DFT results

r2SCAN gives Ca2Au2Ga (Immm) a plasma frequency of 4.75 eV, a Fermi-surface rms average of v$_F$ of 6.61 ×10⁵ m/s, a ρλ of 16.1 ×10⁻¹⁶ Ω m², a minimum plasma energy ħω_p of 3.14 eV, a maximum plasma frequency of 5.70 eV and a ρλ along the most favorable axis of 11.7 ×10⁻¹⁶ Ω m².
r2SCAN gives LiCu3MnS4 (P-43m) a plasma frequency of 1.76 eV, a Fermi-surface rms average of v$_F$ of 2.16 ×10⁵ m/s, a ρλ of 37.8 ×10⁻¹⁶ Ω m² and a transport spin polarisation of 100 %.
r2SCAN predicts that Au5 Bi1 Pd4 (C2/m, No. 12) has a plasma frequency of 4.29 eV, a Fermi-surface rms average of v$_F$ of 6.65 ×10⁵ m/s, a ρλ of 18.7 ×10⁻¹⁶ Ω m², a minimum plasma energy ħω_p of 3.98 eV, a maximum plasma frequency of 4.75 eV and a ρλ along the most favorable axis of 15.2 ×10⁻¹⁶ Ω m².
r2SCAN+U predicts that DyCu3Mn4O12 (Im-3) has a plasma frequency of 2.04 eV, a Fermi-surface rms average of v$_F$ of 3.35 ×10⁵ m/s, a ρλ of 41.9 ×10⁻¹⁶ Ω m² and a transport spin polarisation of 100 %.
Experiment gives CaNi2As2 (I4/mmm) a plasma energy of 4.34 eV (single crystal, in the basal plane, 300 K, ab-plane reflectance). r2SCAN gives CaNi2As2 (P-3m1) a plasma frequency of 4.78 eV, a Fermi-surface rms average of v$_F$ of 5.20 ×10⁵ m/s, a ρλ of 11.8 ×10⁻¹⁶ Ω m², a minimum plasma energy ħω_p of 3.43 eV, a maximum plasma frequency of 5.33 eV and a ρλ along the most favorable axis of 9.59 ×10⁻¹⁶ Ω m².
r2SCAN predicts that Ag2 Ba1 Ga1 Ge1 (P4/nmm, No. 129) has a plasma frequency of 4.47 eV, a Fermi-surface rms average of v$_F$ of 5.94 ×10⁵ m/s, a ρλ of 15.5 ×10⁻¹⁶ Ω m², a minimum plasma energy ħω_p of 3.55 eV, a maximum plasma frequency of 4.87 eV and a ρλ along the most favorable axis of 12.9 ×10⁻¹⁶ Ω m².
r2SCAN predicts that Au2 Mn1 Zn5 (I4/mmm, No. 139) has a plasma frequency of 5.39 eV, a Fermi-surface rms average of v$_F$ of 7.69 ×10⁵ m/s, a ρλ of 14.0 ×10⁻¹⁶ Ω m², a minimum plasma energy ħω_p of 3.40 eV, a maximum plasma frequency of 6.15 eV and a ρλ along the most favorable axis of 11.1 ×10⁻¹⁶ Ω m².
r2SCAN predicts that Au2 Ba1 Si2 (P4/nmm, No. 129) has a plasma frequency of 4.99 eV, a Fermi-surface rms average of v$_F$ of 6.95 ×10⁵ m/s, a ρλ of 14.4 ×10⁻¹⁶ Ω m², a minimum plasma energy ħω_p of 3.49 eV, a maximum plasma frequency of 5.59 eV and a ρλ along the most favorable axis of 11.5 ×10⁻¹⁶ Ω m².
r2SCAN gives Zr2Ni9Zn (P4/mmm) a plasma frequency of 2.71 eV, a Fermi-surface rms average of v$_F$ of 2.92 ×10⁵ m/s, a ρλ of 23.4 ×10⁻¹⁶ Ω m², a minimum plasma energy ħω_p of 2.31 eV, a maximum plasma frequency of 2.89 eV and a ρλ along the most favorable axis of 19.9 ×10⁻¹⁶ Ω m².
r2SCAN gives Ge1 Li1 Rh2 (Fm$\bar{3}$m, No. 225) a plasma frequency of 6.33 eV, a Fermi-surface rms average of v$_F$ of 8.76 ×10⁵ m/s and a ρλ of 10.9 ×10⁻¹⁶ Ω m².
r2SCAN predicts that Y3Mg3PtGa2 (P-62m) has a plasma frequency of 3.30 eV, a Fermi-surface rms average of v$_F$ of 4.08 ×10⁵ m/s, a ρλ of 20.3 ×10⁻¹⁶ Ω m², a minimum plasma energy ħω_p of 2.47 eV, a maximum plasma frequency of 4.53 eV and a ρλ along the most favorable axis of 11.2 ×10⁻¹⁶ Ω m².
r2SCAN predicts that Ba3 Ni2 Sn7 (Cmmm, No. 65) has a plasma frequency of 3.69 eV, a Fermi-surface rms average of v$_F$ of 4.88 ×10⁵ m/s, a ρλ of 18.7 ×10⁻¹⁶ Ω m², a minimum plasma energy ħω_p of 2.37 eV, a maximum plasma frequency of 4.21 eV and a ρλ along the most favorable axis of 14.5 ×10⁻¹⁶ Ω m².
r2SCAN predicts that Al3 Ge3 Sr1 (R$\bar{3}$, No. 148) has a plasma frequency of 2.79 eV, a Fermi-surface rms average of v$_F$ of 4.80 ×10⁵ m/s, a ρλ of 34.5 ×10⁻¹⁶ Ω m², a minimum plasma energy ħω_p of 2.03 eV, a maximum plasma frequency of 3.10 eV and a ρλ along the most favorable axis of 27.8 ×10⁻¹⁶ Ω m².
r2SCAN gives Au6 Ba1 Ca5 (P2/m, No. 10) a plasma frequency of 4.92 eV, a Fermi-surface rms average of v$_F$ of 6.13 ×10⁵ m/s, a ρλ of 13.3 ×10⁻¹⁶ Ω m², a minimum plasma energy ħω_p of 4.83 eV, a maximum plasma frequency of 4.99 eV and a ρλ along the most favorable axis of 13.1 ×10⁻¹⁶ Ω m².
r2SCAN predicts that La2TaIr3Si4 (P-4m2) has a plasma frequency of 3.43 eV, a Fermi-surface rms average of v$_F$ of 3.52 ×10⁵ m/s, a ρλ of 16.9 ×10⁻¹⁶ Ω m², a minimum plasma energy ħω_p of 2.32 eV, a maximum plasma frequency of 3.86 eV and a ρλ along the most favorable axis of 14.2 ×10⁻¹⁶ Ω m².
r2SCAN gives In1 Ta2 Ti2 (I4/mmm, No. 139) a plasma frequency of 4.46 eV, a Fermi-surface rms average of v$_F$ of 3.92 ×10⁵ m/s, a ρλ of 10.1 ×10⁻¹⁶ Ω m², a minimum plasma energy ħω_p of 1.86 eV, a maximum plasma frequency of 5.30 eV and a ρλ along the most favorable axis of 7.23 ×10⁻¹⁶ Ω m².